La<sub>4</sub>Ti<sub>3</sub>O<sub>12</sub> (R-3) ((0001) biaxial strain, ε<sub>∥</sub> = -2.25%, ε<sub>⊥</sub> = 0) was studied in GGA-PBEsol, where its theoretical smallest valence-to-conduction band gap at the same k-point equals 3.076 eV. In experiments on unstrained La4Ti3O12 (R-3), the band gap is 3.95 eV (powder, diffuse reflectance onset).
ordered SnS<sub>0.5</sub>Se<sub>0.5</sub> (R-3m) was studied in optB88-vdW, where its V/N equals 26 Å³/atom.
ordered Ta<sub>0.5</sub>Nb<sub>0.5</sub>Mo (P2/m) was studied in SevenNet-l3i5 (machine-learned potential), where its ΔH<sub>f</sub> equals -0.1 eV atom⁻¹.
CuCo<sub>2</sub>CrO<sub>4</sub> (C2/m) was studied in GGA-PBEsol, where its D(E) averaged from about 0.2 eV below to about 0.2 eV above E<sub>F</sub> equals 0.244 states/eV per atom, its DOS spin polarization near E<sub>F</sub> equals 15.38 % and its maximum local spin moment equals 3.291 μ_B.
Within PBE0@PBE, Na<sub>2</sub>SO (P31m) ((0001) in-plane biaxial strain of -1%) is found to have a theoretical smallest valence-to-conduction band gap at the same k-point of 3.592 eV.
ScNiZn2 (Fm-3m) (on the lattice of TiNiZn2) was studied in PW91, where its magnetic moment equals 0.0 μB per atom.
FePd<sub>6</sub>Ag (P4/mmm) was studied in EAM (force field), where its K<sub>0</sub> equals 182 GPa.
A sheet of BN (+1% biaxial strain in its plane) was studied in HSE06@PBE, where its ionization potential (IP) equals 6.7 eV.
Within PBE+D3(BJ), TaWMo<sub>2</sub>Se<sub>8</sub> (Pmm2) ((010) in-plane biaxial strain of +1%) is found to have a largest W–ligand distance in the first coordination shell of 2.547 angstrom and an out-of-plane strain ε<sub>⊥</sub> for the (010) orientation of -0.353 %.
GaAl<sub>2</sub>N<sub>3</sub> (Cm) (Cm site ordering, fraction of unlike pairs = 39%) was studied in r²SCAN (remark: doubtful: it includes the strain energy of another functional's geometry), where its ΔH<sub>f</sub> equals -1.3 eV atom⁻¹.
PdAuSn<sub>8</sub> (C222) (ε_[010] = +3%, uniaxial) was studied in DFT-LDA, where its theoretical band gap equals 0.0 eV.
Within GGA-PBEsol, KAuBrI (R3m) (external pressure of 1.5 GPa) is found to have a V/N of 29 Å³/atom.
CdZnO2 (P3m1) (at 10 GPa) was studied in PET-OMat-S (machine-learned potential), where its V/N equals 13 Å³/atom.
Within PET-OMAD-S (machine-learned potential), In<sub>6</sub>GaSb (P-6m2) is found to have a V/N of 25 Å³/atom.
SrIn<sub>2</sub>SbP (P6<sub>3</sub>mc) (in the CaIn<sub>2</sub>SbP lattice) was studied in GGA-PBE, where its mean distance to the closest neighbouring atom equals 2.810 angstrom and its average nearest-neighbor distance at the 6-coordinate Sr site equals 3.178 angstrom.
SrAgAs (P6<sub>3</sub>/mmc) was studied in DFT-LDA, where its V/N equals 23 Å³/atom. As measured, it has a volume of 24.55 Å³/atom (diffraction).
Ag<sub>4</sub>BN<sub>2</sub>Cl (P4/mmm) was studied in GGA-PBEsol (remark: doubtful: the cell is unstable against strain in DFT), where its C<sub>11</sub> equals 118.1 GPa, its C<sub>12</sub> equals 73.73 GPa, its C<sub>13</sub> equals 58.08 GPa, its C<sub>33</sub> equals 122.8 GPa and its C<sub>44</sub> equals -25.66 GPa.
Within GGA-PBEsol, Hf<sub>2</sub>Ti<sub>5</sub>N<sub>7</sub> (Immm) ((001) in-plane biaxial strain of -1.2%) is found to have a D(E) averaged from about 0.4 eV below to about 0.4 eV above E<sub>F</sub> of 0.378 states/eV per atom, a total energy per atom referenced to zero strain of 5.563 meV atom⁻¹ and a direction-averaged in-plane stress σ<sub>ip</sub> (positive for tension) of -7.308 GPa.
La<sub>2</sub>NiSnO<sub>6</sub> (P2<sub>1</sub>/c) (magnetic ordering: ferromagnetic) was studied in PBE0, where its maximum local spin moment equals 1.729 μ_B.
Within r²SCAN+D3(BJ), Ta<sub>2</sub>TiMoS<sub>8</sub> (Pmm2) is found to have a largest Ta–ligand distance in the first coordination shell of 2.475 angstrom.
MnFeTe2 (P-3m1) (+1% uniaxial strain along [0001], other dimensions held) was studied in GGA-PBE, where its theoretical band gap equals 0.0 eV.
Within GGA-PBE, RbGaF<sub>4</sub> (I-4m2) is found to have a volumetric mass density of 3.329 g/cm3, a mean distance to the closest neighbouring atom of 1.997 angstrom, a length of lattice vector a of 7.683 angstrom, a unit cell dimension c of 3.906 angstrom and an average nearest-neighbor distance at the 8-coordinate Rb site of 3.004 angstrom.
Within GGA-PBEsol, ordered PbZr<sub>0.5</sub>Hf<sub>0.5</sub>O<sub>3</sub> (Pmm2) ((001) in-plane biaxial strain of +2%) is found to have a V/N of 15 Å³/atom.
Within GGA-PBEsol, InAgO (P4/mmm) is found to have a volumetric mass density of 7.788 g/cm3, a mean distance to the closest neighbouring atom of 2.271 angstrom, a length of lattice vector a of 3.397 angstrom, a unit cell dimension c of 4.411 angstrom and an average nearest-neighbor distance at the 4-coordinate Ag site of 2.402 angstrom.
Within r²SCAN, enargite-type Cu<sub>3</sub>PS<sub>4</sub> is found to have a V/N of 17 Å³/atom. In the lab, it shows a volume of 17.52 Å³/atom (diffraction).
SrPbTi2O6 (P4/mmm) (+2.4% biaxial strain in the (001) plane) was studied in GGA-PBE (remark: doubtful), where its direction-averaged hole mass m<sub>h</sub> (harmonic mean) equals 1.791 mₑ.
CrCuSeTe (P3m1) (ε_[0001] = -1.6%, uniaxial) was studied in DFT-LDA, where its magnetic moment equals 0.8 μB per atom.
Within HSE, a 2D sheet of NiSBr (in the CrSBr lattice) is found to have a theoretical band gap of 0.0 eV.
ordered AlTe<sub>0.25</sub>Se<sub>0.5</sub>S<sub>0.25</sub> (P3m1) was studied in PBE+D3, where its ΔH<sub>f</sub> equals -0.7 eV atom⁻¹.
Within GFN1-xTB (tight binding), rock-salt TiN (Fm-3m) (+2% biaxial strain in the (110) plane) is found to have a total energy per atom referenced to zero strain of 9.205 meV atom⁻¹ and a direction-averaged in-plane stress σ<sub>ip</sub> (positive for tension) of 7.508 GPa.
Ru<sub>4</sub>RhCoAl<sub>6</sub> (P4mm) was studied in GGA-PBEsol, where its length of lattice vector a equals 4.185 angstrom, its unit cell dimension c equals 8.873 angstrom, its volumetric mass density equals 7.780 g/cm3, its mean distance to the closest neighbouring atom equals 2.554 angstrom, its d<sub>min</sub>(Rh–first shell) equals 2.573 angstrom and its largest Rh–ligand distance in the first coordination shell equals 2.578 angstrom.
ZrGe<sub>3</sub>O<sub>8</sub> (C222) ((001) biaxial strain, ε<sub>∥</sub> = +1%, ε<sub>⊥</sub> = 0) was studied in HSE06@PBE, where its theoretical smallest valence-to-conduction band gap at the same k-point equals 3.758 eV.